Task: estimate the HSE06 result for AlLaN₂ (space group I-42d).
Answer: theoretical band gap 3.23 eV

Task: estimate the HSE06 result for La₂C₃N₆ (space group R-3c).
Answer: theoretical band gap 4.94 eV

Task: estimate the HSE06 result for PaY₂KO₆ (space group P-3m1).
Answer: theoretical band gap 4.52 eV

Task: estimate the HSE06 result for AlRuLiSi (space group F-43m).
Answer: theoretical band gap 0.00 eV

Q: What does DD-r2SCANH with spin-orbit coupling give for W₂Ti₁₃O₃₂ (space group C2)?
A: The theoretical band gap is 2.80 eV.

Task: estimate the HSE06 result for TcSn₁₆Zr₇O₄₈ (space group P-31m).
Answer: theoretical band gap 3.50 eV

Q: What does HSE06+D3 give for Ge₄Se₇F₂ (space group C2)?
A: The theoretical band gap is 2.78 eV.

Q: What does HSE06 give for PaLi₂I₆ (space group P-31c)?
A: The theoretical band gap is 3.22 eV.

Q: What does r2SCAN+rVV10 give for NaOH·H2O (space group Pbca)?
A: The theoretical band gap is 4.98 eV.

Q: What does HSE06 give for GaB₂₆As₂₇ (space group I-4m2)?
A: The theoretical band gap is 1.14 eV.

Q: What does r²SCAN give for Ni12Zn9Sn2Ge (space group Pmm2)?
A: The theoretical band gap is 0.00 eV.

Q: What does HSE06 give for ordered Sn₀.₂₅Ge₀.₅Si₀.₂₅ (space group Pna2₁)?
A: The theoretical band gap is 0.92 eV.

Q: What does HSE06 give for ZnInF3 (space group Pm-3m)?
A: The theoretical band gap is 3.56 eV.

Task: estimate the HSE06 result for B₂AsP (space group Pmc2₁).
Answer: theoretical band gap 1.50 eV

Task: estimate the HSE06 result for In₁₅FeP₁₆ (space group I-43m).
Answer: theoretical band gap 1.31 eV

Task: estimate the HSE06 result for InMg₁₄LiS₁₆ (space group I4/mmm).
Answer: theoretical band gap 3.04 eV

Q: What does HSE06 give for WEu₄O₇ (space group P2₁)?
A: The theoretical band gap is 0.94 eV.

Q: What does HSE06 give for TbNaS₂ (space group Fd-3m) (remark: 4f levels left out)?
A: The theoretical band gap is 3.00 eV.

Task: estimate the HSE06 result for GaMgYO₄ (space group Pnma).
Answer: theoretical band gap 5.61 eV

Task: estimate the HSE06 result for LiNaTeS₃ (space group P2₁/c).
Answer: theoretical band gap 2.29 eV

Q: What does r²SCAN give for chalcopyrite AlAgSe₂ (space group I-42d)?
A: The theoretical band gap is 1.79 eV.
As measured, it has a band gap of 2.55 eV (chalcopyrite).

Task: estimate the r²SCAN result for Mn5CoN2 (space group Cmmm).
Answer: theoretical band gap 0.00 eV

Task: estimate the G0W0 with spin-orbit coupling result for Mg₂Si₂As₃P (space group C2).
Answer: theoretical band gap 2.11 eV

Task: estimate the HSE06 result for Ba₈BiV₁₅O₆₄Se₈ (space group Pm).
Answer: theoretical band gap 2.91 eV

Q: What does an optimally tuned hybrid with spin-orbit coupling give for ordered Mg₀.₅Zn₀.₅O (space group I4₁/amd)?
A: The theoretical band gap is 4.74 eV.
In experiments on Mg0.5Zn0.5O (alloy, P63mc), the band gap is 4.5 eV (film).

Q: What does HSE06 give for W₉UO₃₀ (space group P2/c)?
A: The theoretical band gap is 1.14 eV.

Q: What does HSE06 give for double perovskite TaInBa₂O₆?
A: The theoretical band gap is 5.91 eV.

Task: estimate the HSE06 result for Na2Li9CuV12O36 (space group C2).
Answer: theoretical band gap 1.99 eV

Q: What does HSEsol give for ZrAg₂SiO₅ (space group Pnma)?
A: The theoretical band gap is 2.82 eV.

Task: estimate the HSE06 result for Sc₃Bi₂SbO₁₂ (space group P2/c).
Answer: theoretical band gap 2.93 eV

Q: What does r2SCAN+rVV10 give for Al₃CuPN₅ (space group P2₁)?
A: The theoretical band gap is 2.63 eV.

Q: What does HSE06 give for MgP₂O₆ (space group C2/c)?
A: The theoretical band gap is 7.74 eV.